Calculated properties

[PBE+D3(BJ)] hexagonal ordered AlSe0.5S0.5 in P-6m2, #187 (remark: without LO-TO splitting): top optical phonon = 483 cm⁻¹
[MACE-MPA-0 (machine-learned potential)] YInAlN3 in P3m1: volume = 12 Å³ per atom
[RPBE] Ba2LaTaO6 in C2/m, -1% biaxial strain in the (001) plane (remark: doubtful): hole mass (harmonic mean over directions) = 1.532 m_e
[DFT (PBEsol)] rutile NbO2 in P42/mnm, #136: bulk modulus = 254 GPa [expt.: NbO2 (I41/a): bulk modulus = 235 GPa]
[DFT (PBEsol)] Li2PbSn in P4/mmm, +1.5% uniaxial strain along [110] (remark: doubtful: the k-mesh, or the interpolation on it, may be too coarse): density of states within about 0.2 eV of the Fermi level = 0.397 states/eV per atom, mean Fermi velocity = 9.987 10⁵ m/s
[MACE-MPA-0 (machine-learned potential)] Na4ZnPAs in R3m: shear modulus (Hill average) = 13.08 GPa, Young's modulus (Hill average) = 34.03 GPa, elastic constant C11 = 53.44 GPa, elastic constant C12 = 18.27 GPa, elastic constant C13 = 13.52 GPa, elastic constant C33 = 58.85 GPa
[DFT (PBEsol)] orthorhombic Ge2N2O in Cmc21, #36: lattice constant a = 9.345 Å, lattice constant b = 5.785 Å, lattice constant c = 5.129 Å, density = 4.534 g/cm³, mean distance to the nearest neighbour = 1.791 Å, shortest distance from O to its first shell of neighbours = 1.768 Å [expt.: a = 9.312, b = 5.755, c = 5.105 Å (time-of-flight neutron diffraction, on the paper's own axes)]
[WC] tetragonal Ba2ZrSnO6 in P4/mmm, #123, +1% uniaxial strain parallel to [100]: hole mass (harmonic mean over directions) = 1.354 m_e, energy relative to the unstrained cell = 1.172 meV/atom, uniaxial stress, positive in tension = 2.539 GPa
[DFT (PBEsol)] tetragonal Zr2GeSiO8 in P-4m2, #115, (100) in-plane biaxial strain of -1.5%: energy relative to the unstrained cell = 3.489 meV/atom, mean in-plane stress, positive in tension = -1.411 GPa
[DFT (PBEsol)] trigonal In2AlN3 in P3m1, #156, (10-10) in-plane biaxial strain of -2%: volume = 13 Å³ per atom
[DFT-LDA] hexagonal ordered Sn0.5Ge0.5 in P63mc, #186, (11-20) in-plane biaxial strain of +2.4%: lowest optical phonon at the zone centre (negative if imaginary) = 38.98 cm⁻¹
[hybrid DFT (HSE06)] monoclinic ScNbO4 in P21, #4: calculated band gap = 4.1 eV [expt.: ScNbO4 (monoclinic wolframite-type, P2/c): band gap = 4.8 eV (powder, UV-vis diffuse reflectance)]